We ran GW (G0W0 from LDA) on tetragonal AlInP2 (No. 115) and found that its calculated smallest direct gap is 2.408 eV. When Al0.5In0.5P (alloy, F-43m) is measured, the smallest direct gap is 2.69 eV (film, 5 K).
We ran GGA-PBEsol on hexagonal AuGeY (No. 186) (on the lattice of LuAuGe) and found that its mean nearest-neighbor separation is 2.701 Å and its average distance from the Y site to its 14 nearest neighbors is 3.148 Å.
When rhombohedral potassium bismuth sulfide (No. 166) (on the lattice of TlBiS2) is calculated with DFT-LDA, the m_e* is 0.23 mₑ.
We ran PET-OMAD-S (machine-learned potential) on pyrite-type nickel diarsenide (remark: without LO-TO splitting) and found that its ω_max(Γ) is 273 cm^-1.
When hexagonal CRuTiW (No. 187) is calculated with PET-OMAD-S (machine-learned potential), the second-order elastic constant C44 is 47.70 GPa, the Voigt-Reuss-Hill Poisson ratio ν_VRH is 0.341, the longitudinal wave velocity of the polycrystalline aggregate is 5.788 km s⁻¹, the shear sound speed (polycrystalline) is 2.842 km s⁻¹ and the Debye temperature (elastic) is 410.2 K.
When zinc-blende GaP (F-43m) (-1.5% biaxial strain in the (001) plane) is calculated with GGA-PBE, the atomic volume is 20.6 Å³ per atom. Measurements on unstrained GaP (F-43m) find a volume of 20.24 Å³/atom (diffraction).
We ran GGA-PBEsol on trigonal C2HfSi (No. 156) (-0.8% biaxial strain in the (0001) plane) and found that its atomic volume is 12.9 Å³ per atom.
We ran vdW-DF2 on inverse perovskite CInSc3 (remark: doubtful: the average over energy may be far from the value at the Fermi level itself, and can even change the other way) and found that its electronic DOS in a window of about ±0.4 eV centered on the Fermi energy is 0.356 states/eV per atom.